arsenic trisulfide (space group P$\bar{1}$), +0.5% uniaxial strain along [010] by rev-vdW-DF2 → cell volume per atom 24.3 Å³/atom [measured: unstrained As2S3 (P-1): volume = 24.42 Å³/atom (diffraction)]